Calculated properties

TiCu3Al4 (P4/mmm), on the lattice of TiCu3Zn4 by HSE06 => electronic density of states near the Fermi level (within about 0.2 eV) 0.452 states/eV per atom
MgZrNi2 (Fm-3m), +2.25% shear strain between [001] and [110] by EV93 => electronic density of states near the Fermi level (within about 0.2 eV) 0.746 states/eV per atom, average band velocity magnitude at EF 4.365 10⁵ m/s
CoNiAgIr (Pmm2), +0.5% uniaxial strain along [010] by HSE06 => electronic density of states near the Fermi level (within about 0.2 eV) 0.334 states/eV per atom, spin polarization near the Fermi level -17.04 %, largest single-site spin moment (m_max) 2.352 μ_B, energy difference ΔE with respect to the unstrained lattice 0.254 meV/atom, applied uniaxial stress (σ > 0 for tension) 1.232 GPa
SnPd₃ (Pmmn) by rev-vdW-DF2 => electronic density of states near the Fermi level (within about 0.2 eV) 0.376 states/eV per atom
AgSrSi₃ (I4mm), using the SrAgGe₃ cell parameters by optB88-vdW => electronic density of states near the Fermi level (within about 0.2 eV) 0.277 states/eV per atom
LuScSe2 (R3m) by HISS => electronic density of states near the Fermi level (within about 0.2 eV) 0.211 states/eV per atom, average band velocity magnitude at EF 3.322 10⁵ m/s
Cu₃InPd₂ (P4/mmm) by HSE06 => electronic density of states near the Fermi level (within about 0.2 eV) 0.209 states/eV per atom
PtLa₂Ge (Amm2) by optB88-vdW => electronic density of states near the Fermi level (within about 0.2 eV) 0.492 states/eV per atom, average band velocity magnitude at EF 3.428 10⁵ m/s
RuCoNbSi₂ (I4̄m2), using the NbCoNiSi₂ cell parameters by HSE12 (remark: doubtful: the cells may be in different spin or electronic states, so their differences needn't come from the stated change) => electronic density of states near the Fermi level (within about 0.2 eV) 0.338 states/eV per atom
Mo3N (R-3c) by PBEsol => electronic density of states near the Fermi level (within about 0.2 eV) 0.711 states/eV per atom
1T-TaSe₂ by AM05+SOC => electronic density of states near the Fermi level (within about 0.2 eV) 0.549 states/eV per atom
Nb₂Ta₃TiC₃ (P3m1) by AM05 => electronic density of states near the Fermi level (within about 0.2 eV) 0.539 states/eV per atom
Al₅W (R32), ε_[11̄00] = +1.2%, uniaxial by PBEsol => electronic density of states near the Fermi level (within about 0.2 eV) 0.260 states/eV per atom, energy difference ΔE with respect to the unstrained lattice 1.267 meV/atom, applied uniaxial stress (σ > 0 for tension) 2.210 GPa
RhNb (P4/mmm) by HSE06 => electronic density of states near the Fermi level (within about 0.2 eV) 0.686 states/eV per atom, average band velocity magnitude at EF 7.193 10⁵ m/s
NaCl-type InP by TASK => electronic density of states near the Fermi level (within about 0.2 eV) 0.471 states/eV per atom, average band velocity magnitude at EF 7.117 10⁵ m/s
Nb₅CN₄ (P6̄m2) by PBEsol => electronic density of states near the Fermi level (within about 0.2 eV) 0.302 states/eV per atom, GH 199.9 GPa, VRH-averaged elastic modulus E 498.0 GPa, elastic modulus C11 560.6 GPa, elastic modulus C12 232.9 GPa, elastic modulus C13 138.6 GPa
Ag₂CuPt (P4mm) by HSE06 => electronic density of states near the Fermi level (within about 0.2 eV) 0.257 states/eV per atom, average band velocity magnitude at EF 11.04 10⁵ m/s
In₂Au₂MgSr (P3̄m1) by AM05 => electronic density of states near the Fermi level (within about 0.2 eV) 0.389 states/eV per atom
SrSbAs (P3m1), on the lattice of BaSbAs by PBEsol => electronic density of states near the Fermi level (within about 0.2 eV) 0.251 states/eV per atom, Drude ħω_p (rms average over x, y and z) 2.833 eV, ħω_p,ab 3.340 eV, c-axis Drude plasma frequency 1.329 eV, bulk resistivity × MFP, directional mean 45.25 10⁻¹⁶ Ω m², ρλ perpendicular to the c-axis 35.05 10⁻¹⁶ Ω m²
Mo₄TaTi (Cmmm) by HSE06 => electronic density of states near the Fermi level (within about 0.2 eV) 0.449 states/eV per atom
Zr3SSeTe4 (P3m1), -1% biaxial strain in the (0001) plane by LDA => electronic density of states near the Fermi level (within about 0.2 eV) 0.328 states/eV per atom, energy difference ΔE with respect to the unstrained lattice 1.976 meV/atom, mean in-plane stress (negative in compression) -1.116 GPa
AlZnTi (P6̄m2), using the TiZnGa cell parameters by HSEsol => electronic density of states near the Fermi level (within about 0.2 eV) 0.302 states/eV per atom, average band velocity magnitude at EF 4.978 10⁵ m/s
MoPtTe₄ (P6̄m2) by r²SCAN => electronic density of states near the Fermi level (within about 0.2 eV) 0.438 states/eV per atom
Ba2Ga3Sn (Pmm2) by rSCAN => electronic density of states near the Fermi level (within about 0.2 eV) 0.435 states/eV per atom
IrLu (P6₃/mmc), ε_[0001] = -2.4%, uniaxial by r²SCAN+D3(BJ)+SOC => electronic density of states near the Fermi level (within about 0.2 eV) 0.747 states/eV per atom, average band velocity magnitude at EF 4.339 10⁵ m/s, applied uniaxial stress (σ > 0 for tension) -3.398 GPa
NbHfSc₂Ge₂ (P4̄m2) by LDA+SOC => electronic density of states near the Fermi level (within about 0.2 eV) 0.840 states/eV per atom
hexagonal MnCoGe (P63/mmc) by TM => electronic density of states near the Fermi level (within about 0.2 eV) 0.784 states/eV per atom, spin polarization near the Fermi level -18.26 %, largest single-site spin moment (m_max) 3.198 μ_B [measured: ordered moment = 2.4 μB (hexagonal Ni2In-type, for Mn, NMR)]
Y₂Si (I4/mcm) by LDA => electronic density of states near the Fermi level (within about 0.2 eV) 1.593 states/eV per atom
PbCa₂Sb₂ (Immm) by r²SCAN => electronic density of states near the Fermi level (within about 0.2 eV) 0.322 states/eV per atom
T′-phase CuLa₂O₄ by AM05 => electronic density of states near the Fermi level (within about 0.2 eV) 0.157 states/eV per atom
GaZnCa (P6₃/mmc) by r²SCAN => electronic density of states near the Fermi level (within about 0.2 eV) 0.409 states/eV per atom, Drude ħω_p (rms average over x, y and z) 5.598 eV, ħω_p,ab 4.551 eV, c-axis Drude plasma frequency 7.251 eV, bulk resistivity × MFP, directional mean 13.11 10⁻¹⁶ Ω m², ρλ perpendicular to the c-axis 18.30 10⁻¹⁶ Ω m²
ZnPdCa₂P₂ (P6̄m2) by rVV10 => electronic density of states near the Fermi level (within about 0.2 eV) 0.471 states/eV per atom